How well do first-principles methods describe CaCoSi2O6 pyroxene?

Static dielectric constant: calculated: r²SCAN+U, with HSE06's ε∞ 8.4; r²SCAN+U and HSE06 8.36 | measured: 8.94 (ceramic, at 1 MHz, 93.6% dense, not porosity corrected); 8.5 (monoclinic C2/c, ceramic, at 8-12 GHz, corrected for porosity)
Volume: calculated: r²SCAN+U 11.13 Å³/atom; MACE-MPA-0 (machine-learned potential) 11.62 Å³/atom; PBE+U 11.47 Å³/atom; PBE 11.45 Å³/atom; r²SCAN 10.99 Å³/atom; PET-OMat-S (machine-learned potential) 11.5 Å³/atom; rigid-ion Morse (force field) 11.29 Å³/atom; r²SCAN+rVV10 10.94 Å³/atom; r²SCAN+U+rVV10 11 Å³/atom; PBEsol 10.88 Å³/atom | measured: 11.09 Å³/atom (diffraction); 11.09 Å³/atom (diffraction)